Simulation summary

ordered In₀.₅Ga₀.₅S [#187] | DFT-PBEsol | calculated Eg 0.9 eV
monoclinic sodium carbonate, -1.2% equibiaxial strain in (001) | PBE0@PBE | calculated Eg 6.5 eV
RuW₂NbO₈ (ruthenium tungsten niobium oxide) [#65], 9 GPa | DFT-PBEsol | calculated Eg 0.0 eV
In₂AlN₃ (indium aluminum nitride) [#164] | GW (G₀W₀@PBE) | calculated Eg 1.6 eV
GaB₃N₂As₂ [#25], 2 GPa | rVV10 | calculated Eg 0.3 eV
ScC (scandium monocarbide) [#225], constrained to the NbC lattice | rSCAN | calculated Eg 0.0 eV [observed: unstrained ScC (Fm-3m): band gap = 0 eV (a metal, no gap)]
La₂YLuO₆ (lanthanum yttrium lutetium oxide) [#156], ordered, space group P3m1, 30% unlike pairs | HSE06@PBE (remark: doubtful) | calculated Eg 5.4 eV
FeBr₂ (iron(II) bromide), atomically thin sheet | RPBE | calculated Eg 0.0 eV
ordered Mg₀.₂₅Zn₀.₇₅O [#6] | PBE0@PBE | calculated Eg 3.9 eV [observed: Mg0.25Zn0.75O (alloy, P63mc): band gap = 3.83 eV (film, optical absorption)]
PrSc3B4O12 [R32] | DFT-HSE06 | calculated Eg 5.1 eV
ZnSnN₂ (zinc tin nitride) [#160], 3 GPa | TPSS | calculated Eg 0.0 eV
CdHgBr4 [P-4m2] | r2SCAN+D3(BJ) | calculated Eg 2.2 eV
AgCo₂Sn intermetallic [#216] | SCAN | calculated Eg 0.0 eV
Mn₆Cd₂CN [#123] | DFT-r2SCAN | calculated Eg 0.0 eV
Hg₆S₂SeTe₃ [#8] | BLYP | calculated Eg 0.0 eV
BaSrOSe [P4/mmm], at 4 GPa | MS2 | calculated Eg 1.8 eV